| crystal | space group | case | functional | remark | theoretical band gap [eV] | measured |
|---|---|---|---|---|---|---|
| Ga$_{3}$Al$_{3}$Ni$_{2}$Ru$_{4}$ | I4/mmm, tetragonal | - | vdW-DF | - | 0.00 | - |
| Zn$_{4}$MgO$_{5}$ | R3m, rhombohedral | - | HSE | - | 2.71 | Zn0.8Mg0.2O (alloy, wurtzite, P63mc): optical gap = 3.75 eV (film, 300 K, nominal composition, Mg fraction 0.1725 by EDX, Tauc plot of absorption) |
| GaTlSSe | P6$_{3}$mc, hexagonal | (0001) in-plane biaxial strain of +2.4% | rVV10 | doubtful: the gap is so narrow that the bands may be crossed or inverted | 0.12 | - |
| MoNi | Pmma | on the lattice of MoRh | GGA-PBEsol | - | 0.00 | - |
| Y$_{2}$LaNC$_{2}$ | P$\bar{3}$m1, trigonal | (0001) in-plane biaxial strain of +2% | r2SCAN-L | - | 0.00 | - |
| CdCl$_{2}$ | P3m1, trigonal | - | HSE06+D3(BJ) | - | 5.00 | CdCl2 (R-3m): band gap = 6.4 eV (single crystal, near-normal-incidence reflectance) |
| Pt3Ge | Pm-3m | on the lattice of Ni3Ge | r²SCAN | - | 0.00 | - |
| CdHOBr | P6$_{3}$mc, hexagonal | (0001) in-plane biaxial strain of +3% | HSE | - | 2.93 | - |
| AlBNP | P3m1, trigonal | at 15 GPa | HSE | - | 1.87 | - |
| RbPbSbBr5Cl | P1 | - | DD-r2SCANH | doubtful: the cells may differ in a second way, such as a distortion that only some of them made, so their differences needn't come from the stated change | 4.74 | - |
| MgZn$_{2}$Nb | P4/mmm, tetragonal | in the NbZn$_{2}$Al lattice | MS2 | - | 0.00 | - |
| Pt$_{2}$Ti$_{3}$Si | P4/mmm, tetragonal | - | HSE | - | 0.00 | - |
| GaInN$_{2}$ | P$\bar{4}$m2, tetragonal | at 5 GPa | GGA-PBEsol | - | 0.41 | In0.5Ga0.5N (alloy, wurtzite, P63mc): band gap = 1.75 eV (film, 295 K, optical absorption) |
| ZnPt2In | Pmm2 | +1% biaxial strain in the (010) plane | HSE | - | 0.00 | - |
| MgInGa4S8 | F-43m | -1% uniaxial strain along [111] | GGA-PBEsol | - | 0.00 | - |
| In2NAs | Pmc21 | - | HSE | - | 0.00 | - |
| Ru$_{5}$Mo | P$\bar{6}$2m, hexagonal | - | PBEsol+DMFT | - | 0.00 | - |
| Ta3Cr | Pm-3n | on the lattice of Mo3Cr | rMS-RPBEl | - | 0.00 | - |
| BiFeLa$_{3}$ | R3m, rhombohedral | (0001) in-plane biaxial strain of -1% | HSE | - | 0.00 | - |
| AlPdZrMg | F$\bar{4}$3m, cubic | in the MgZrPdZn lattice | rev-vdW-DF2 | - | 0.00 | - |
| NbRuSi | I4mm | - | TM | - | 0.00 | NbRuSi (TiFeSi type, oI36, Ima2): band gap = 0 eV (a metal, no gap) |
| AuAgSr$_{2}$O$_{4}$ | C2/m, monoclinic | - | DD-RSH-CAM | - | 2.24 | - |
| SnCu$_{3}$ | P6$_{3}$/mmc, hexagonal | (0001) in-plane biaxial strain of +2%, no out-of-plane cell relaxation | WC | - | 0.00 | unstrained SnCu3 (phase not stated): band gap = 0 eV (a metal, no gap) |
| Al$_{3}$GaN$_{4}$ | P$\bar{4}$m2, tetragonal | (100) in-plane biaxial strain of +1% | PBEsol+D3(BJ) | - | 3.06 | Al0.75Ga0.25N (alloy, wurtzite, P63mc): band gap = 5.25 eV (film, 300 K, deep-UV photoluminescence) |
| tetragonal WBaO$_{4}$ | - | - | r²SCAN | - | 5.25 | - |
| CoSnGe | F$\bar{4}$3m, cubic | - | LDA | - | 0.00 | - |
| C$_{3}$BrN | P2$_{1}$/m, monoclinic | - | HSE06+D3 | - | 4.91 | - |
| ZnMg$_{4}$S$_{2}$Se$_{3}$ | Imm2, orthorhombic | - | DD-r2SCANH | - | 4.51 | - |
| AlGaN$_{2}$ | Cm, monoclinic | - | HISS | - | 5.36 | - |
| HRhSe2 | Pmn2_1 | - | PBEsol+DMFT | - | 0.00 | - |
| wurtzite BeTe | - | (11$\bar{2}$0) in-plane biaxial strain of +1.5%, no out-of-plane cell relaxation | evGW0@r2SCAN | - | 3.33 | unstrained BeTe (F-43m): band gap = 2.8 eV |
| Zn$_{3}$HgCdS$_{3}$Te$_{2}$ | Cm, monoclinic | - | r2SCANh | - | 1.24 | - |